Simulation summary

alpha-germanium selenide [Pnma, No. 62], 2D form, 3-layer slab by rev-vdW-DF2 -> electron affinity 3.83 eV; vs measured: GeSe (Pnma): electron affinity = 4.27 eV (ionisation energy less the band gap)
Al2CTe, film, in (11-20) orientation,, thickness: approx. 7 Å, indexing: ordered cell, substitution: S for outermost Te by PBE -> calculated band gap 1.10 eV
monoclinic KCsSe3 [Cm, No. 8] by PBE+D3(BJ) -> calculated band gap 0.68 eV
(110) orthorhombic NiCoFe2 surface [Pmmm, No. 47], slab thickness = 6.2 Å by PBE -> magnetic moment 1.99 μB per atom
(11-20) trigonal C2Si surface [P3m1, No. 156], slab thickness = 7.4 Å by PBE -> mean distance to the nearest neighbour 1.671 Å, distance between the film's outermost nuclei 6.275 Å, shortest distance between two atoms 1.418 Å
monoclinic ordered GaAs0.6Sb0.4 [Cm, No. 8], neutral gallium on the antimony site (Ga_Sb) (site 2 of 2), vs. pure elements, 30 atoms/cell by PBEsol (remark: doubtful: it includes the strain energy of another functional's geometry) -> formation energy 1.19 eV
ScGeBiTe4 [R3m], sheet, 2 layers by r2SCAN (remark: doubtful) -> work function 6.03 eV
(11-20) rhombohedral ordered Mg0.5Zn0.5O surface [R-3m, No. 166], slab thickness = 7.5 Å by PBE0@PBE -> ionization energy 6.50 eV
indium nitride, film, in (11-20) orientation,, thickness of about 7 Å, with substitution of the outermost In by Al by PBE -> electron affinity 4.42 eV
(11-20) rhombohedral sodium yttrium sulfide surface [R-3m, No. 166], slab thickness = 6.0 Å by BLYP -> electron affinity 2.45 eV
trigonal NiCo2V3Si3 [P3m1, No. 156] by r2SCAN -> density of states within about 0.4 eV of the Fermi level 0.403 states/eV per atom, spin polarisation near the Fermi level 45.98 %, largest spin moment on one atom 0.839 μB
rhombohedral GaAlInScO6 [R3, No. 146] by HSE06 -> calculated widest gap near the Fermi level 4.770 eV, calculated gap between filled and empty levels 4.770 eV
TiCoSi [Pnma], (001) surface, 10.4 Å film by PBE -> density of states within about 0.2 eV of the Fermi level 1.091 states/eV per atom
zinc-blende InP [F-43m] by WC -> calculated band gap 0.50 eV; vs measured: band gap = 1.3 eV (p-type)
trigonal GaAl2In9Te3Se9 [P31m, No. 157] by LDA (remark: doubtful: it includes the strain energy of another functional's geometry) -> formation energy -0.42 eV per atom
tetragonal Zr2N [P42/mnm, No. 136] by CHGNet 0.3.0 (machine-learned potential) -> volume 16.4 Å³ per atom